Calculated properties

With DFT (LDA), we obtain for Sn2GeSi5 in P-42m (remark: doubtful: the gap is so narrow that the bands may be crossed or inverted) a calculated Eg of 0.09 eV.
With vdW-DF-cx, we obtain for Ge₁₁Si in P3m1 (remark: doubtful: it includes the strain energy of another functional's geometry) a formation energy from the elements of 0.02 eV per atom.
With PBE0@PBE, we obtain for a sheet of PbO a calculated Eg of 4.23 eV.
With revPBE, we obtain for a sheet of Hf2Ti2S4TeSe3 (remark: doubtful) a valence band maximum below the vacuum level of 5.32 eV.
With DFT-PBE, we obtain for a sheet of CrAsS4 (+2.25% biaxial strain in its plane) (remark: not the ground state) a highest spin moment of any atom of 3.171 μB.
Calculations on CsRbLu2Se4 in P-1 (P-1 order) with PBE+D3(BJ) (remark: doubtful) yield an electron effective mass of 0.47 m_0.
With AM05, we obtain for Cd₆S₅Se in P3m1 (ε_biax = +1.6% in the (10-10) plane) an E(ε) − E(0) of 3.156 meV atom⁻¹ and a ⟨σ∥⟩ (tension positive) of 1.281 GPa.
Calculations on α-cesium lead triiodide with PET-MAD-S 1.6+D3(BJ) (machine-learned potential) yield a volume per atom of 50.0 Å^3/atom. In experiments on CsPbI3 (Pnma), the volume is 44.51 Å³/atom (295 K, diffraction).
Calculations on tetragonal barium peroxide in I4/mmm (ε_[110] = +1.5%, uniaxial) with DFT-PBE yield a hole conductivity effective mass (directional harmonic mean) of 2.810 m_0, an E(ε) − E(0) of 1.213 meV atom⁻¹ and an applied uniaxial stress (σ > 0 for tension) of 1.484 GPa.
With PET-MAD-S 1.6 (machine-learned potential), we obtain for ordered Sc₀.₇₅Ga₀.₂₅N in Pmmm a polycrystalline shear modulus in the Voigt-Reuss-Hill approximation of 145.2 GPa, a Hill-averaged Young's modulus of 353.1 GPa, a Hill-averaged Poisson ratio of 0.216, a polycrystalline longitudinal sound velocity of 8.981 km s⁻¹, a vt (polycrystal) of 5.405 km s⁻¹ and a Debye temperature (elastic) of 803.0 K.
With DFT-r2SCAN, we obtain for cubic CaTiO3 in Pm-3m (at 8 GPa) a lowest zone-centre optic mode frequency (negative when imaginary) of -69.49 cm⁻¹.
Calculations on NaYF₄ (sodium yttrium fluoride) in R-3m (at a pressure of 7.5 GPa) with DFT-PBE yield a volume per atom of 12.9 Å^3/atom.
With GFN1-xTB (tight binding), we obtain for Al₃PAs₂ in Imm2 a Debye temperature (elastic) of 367.1 K.
With DFT-PBE, we obtain for γ-titanium monohydride in P4₂/mmc (at a pressure of 7.5 GPa) a calculated Eg of 0.00 eV.
Calculations on Hf₃NbN₂ in Amm2 with DFT-PBEsol yield a calculated Eg of 0.00 eV.
With DFT-PBE, we obtain for HfMnNi₂In in P4₂/mnm a formation energy from the elements of -0.19 eV per atom.
With PBE+D3(BJ), we obtain for Rb₅PCl₂ in P4/mmm an electron effective mass of 0.25 m_0.
With DFT-PBE, we obtain for ordered KTa₀.₅Nb₀.₅O₃ in P4/mmm (remark: without LO-TO splitting) a highest optical phonon frequency at Γ of 786 cm⁻¹.
With DFT (LDA), we obtain for ZrCl₄ (zirconium tetrachloride) in P2/c (ε_[100] = -2%, uniaxial) a calculated lowest direct bandgap of 3.497 eV.
With DFT-PBE, we obtain for ordered Hf₀.₅Zr₀.₅NbSe₄ in P2/m an average distance from the Se site to its first coordination shell of 2.978 Å.
Calculations on GeSi₂N₄ in P2₁/m (-3% (001) biaxial strain, out-of-plane dimension fixed) with PET-OMAD-S (machine-learned potential) yield an E(ε) − E(0) of 33.36 meV atom⁻¹ and a ⟨σ∥⟩ (tension positive) of -17.02 GPa.
Calculations on rocksalt chromium nitride in Fm-3m with WC (remark: not the ground state) yield a net magnetization of 0.97 Bohr magnetons per atom.
With PBE+D3(BJ), we obtain for a 2D sheet of TaMo₃SeTe₇ (remark: doubtful) a work function of 4.47 eV.
With PET-MAD-S 1.6 (machine-learned potential), we obtain for cubic potassium hexabromostannate (ε_biax = -1% in the (110) plane) an E(ε) − E(0) of 0.616 meV atom⁻¹ and a ⟨σ∥⟩ (tension positive) of -0.306 GPa.
With PBE+D3(BJ), we obtain for 1T'-tantalum ditelluride in C2/m (+2.4% (001) biaxial strain, out-of-plane dimension fixed) a mean nearest-neighbour (NN) spacing of 2.752 Å, a minimum distance from Te to its nearest neighbors of 2.677 Å and a maximum first-shell bond length around tellurium of 2.906 Å.
With GW (G0W0@PBE), we obtain for ordered Mg₀.₂₅Zn₀.₇₅O in P3m1 (ε_[0001] = -1%, uniaxial) a calculated lowest direct bandgap of 2.567 eV. Experiment gives Mg0.25Zn0.75O (alloy, P63mc) a band gap of 3.83 eV (film, optical absorption).
With SevenNet-l3i5 (machine-learned potential), we obtain for ordered Hf₀.₅Zr₀.₅GeO₄ in C222 a volume per atom of 12.8 Å^3/atom.
With DFT-PBE, we obtain for Si3GeN4SeO in P1 (+0.75% biaxial strain in the (100) plane) an electron effective mass of 0.45 m_0.
With PBE+U, we obtain for Gd₂Ru₂Ga in Cmce a volume per atom of 20.7 Å^3/atom.
With DFT-PBE, we obtain for Fe₃Ni₃AsP₂ in Pm a net magnetization of 0.40 Bohr magnetons per atom.
With DFT-r2SCAN, we obtain for half-Heusler NbCoSb in F-43m (+2.4% biaxial strain in the (001) plane) an average electron speed at the Fermi level of 2.123 10⁵ m/s, an E(ε) − E(0) of 18.08 meV atom⁻¹ and a ⟨σ∥⟩ (tension positive) of 6.711 GPa.
With rSCAN, we obtain for Mo₃Fe₃Ge₂ in Pmmm an average DOS within approximately ±0.2 eV of the Fermi level of 0.626 states/eV per atom, a spin polarization near the Fermi level of 1.40 % and a highest spin moment of any atom of 2.786 μB.